Calculated properties

| Crystal | Space group | Case | Functional | Remark | Average volume per atom [Å3/atom] | experimental value |
|---|---|---|---|---|---|---|
| Cs2NbCl4I2 | I4/mmm | - | PET-MAD-S 1.6 (machine-learned potential) | - | 35.3 | - |
| scandium copper oxide ScCu$_{7}$O$_{12}$ | No. 204 | - | r²SCAN | - | 9.3 | - |
| PbH$_{3}$BrClF | No. 62 | under 4 GPa pressure | rVV10 | - | 15.8 | - |
| tantalum boride Ta$_{3}$B$_{4}$ | No. 71 | +1.2% (001) biaxial strain | SCAN+rVV10 | - | 10.4 | unstrained Ta3B4 (Immm): volume 10.30 Å³/atom (diffraction) |
| Np-Ga compound NpGa$_{6}$ | No. 123 | - | PET-OMat-S (machine-learned potential) | - | 30.4 | - |
| magnesium cadmium mercury sulfide MgCd$_{2}$HgS$_{4}$ | No. 121 | - | LDA | - | 23.5 | - |
| TiSSe | No. 5 | ordered, space group I212121 | r²SCAN | - | 27.6 | - |
| chromium niobium oxide CrNbO$_{3}$ | No. 167 | - | PBEsol | - | 11.4 | - |
| CsGeBiBr$_{6}$ | No. 149 | - | mBEEF | - | 41.7 | - |
| Ag$_{3}$AsS$_{3}$Te | No. 160 | - | HSE06 | - | 35.5 | - |
| TiPt3S3Te4Se | Cm | +1.6% biaxial strain in the (100) plane | r2SCAN+D3(BJ) | - | 23.1 | - |
| Cu-In-Sn compound Cu$_{2}$InSn | No. 38 | - | PBEsol | - | 17.5 | - |
| CdSe (cadmium(II) selenide) | No. 136 | +3% (100) biaxial strain | PBEsol | - | 29.3 | unstrained CdSe (P63mc): volume 28.05 Å³/atom (diffraction) |
| Mg2Cd8S6TeSe3 | Pm | at 4 GPa | PBEsol | - | 24.5 | - |
| Mn-Fe-Ni-Ga compound MnFeNi$_{4}$Ga$_{2}$ | No. 123 | +1% axial strain in the [001] direction | HISS | doubtful: it relaxed to a cell whose proportions differ from the given one's by over 8% | 12.2 | - |
| Sn$_{2}$TeSe$_{6}$ | No. 162 | - | BEEF-vdW | - | 30.3 | - |